Experimentally, Cd0.6Zn0.4Te (alloy, F-43m) has a band gap of 1.84 eV (film, 4.5 K, exciton photoluminescence plus binding energy).
Q: What does HSE12 give for ordered Cd0.6Zn0.4Te in Imm2?
A: The calculated smallest direct gap is 1.988 eV.

Task: estimate the HISS+SOC result for Sn2Cd2ZnTe5 (tin cadmium zinc telluride) in R3m.
Answer: calculated smallest direct gap 1.432 eV

Task: estimate the r2SCAN+rVV10 result for ordered BBr0.5I2.5 in Pm (at 6 GPa).
Answer: calculated smallest direct gap 2.248 eV

Q: What does BEEF-vdW give for RbNa2P in R-3m (remark: doubtful: the gap is so narrow that the bands may be crossed or inverted)?
A: The calculated smallest direct gap is 0.090 eV.

Task: estimate the r2SCAN+D4 result for RbK3Na4S4 in I4mm.
Answer: calculated smallest direct gap 3.099 eV

Task: estimate the hybrid DFT (HSE06) result for Rb2SnMg2Te4 in C2/m.
Answer: calculated smallest direct gap 1.880 eV

Q: What does DD-RSH-CAM give for CsTlBr2 (cesium thallium bromide) in R-3m?
A: The calculated smallest direct gap is 5.557 eV.

Q: What does hybrid DFT (HSE06) give for CdI2-type SiS2?
A: The calculated smallest direct gap is 2.896 eV.

Q: What does DFT (PBEsol) give for CsPbBiCl6 in P312?
A: The calculated smallest direct gap is 3.448 eV.

Q: What does vdW-DF3-opt2 give for MgP4 (magnesium phosphide) in P21/c?
A: The calculated smallest direct gap is 0.692 eV.

Task: estimate the hybrid DFT (HSE06) result for In5GaN6 (indium gallium nitride) in P2/m.
Answer: calculated smallest direct gap 1.313 eV

Task: estimate the DFT (PBEsol) result for KCa2InI6 (potassium calcium indium iodide) in R3.
Answer: calculated smallest direct gap 3.062 eV

Task: estimate the DFT (PBEsol) result for ordered RbBr0.75I0.25 in Cmmm.
Answer: calculated smallest direct gap 3.861 eV

Task: estimate the hybrid DFT (HSE06) result for CdBeSeTe in Pmm2 (ε = +1.5% along [001], all other strain components zero).
Answer: calculated smallest direct gap 1.764 eV

As measured, unstrained YVO4 (I41/amd) has a band gap of 3.8 eV.
Q: What does HSE03 give for YVO4 (yttrium vanadium oxide) in I41/a (lattice fixed to that of ScVO4)?
A: The calculated smallest direct gap is 4.165 eV.

Task: estimate the DFT-LDA result for ordered Mg0.6Hg0.4Te in R3m (at 4 GPa).
Answer: calculated smallest direct gap 0.641 eV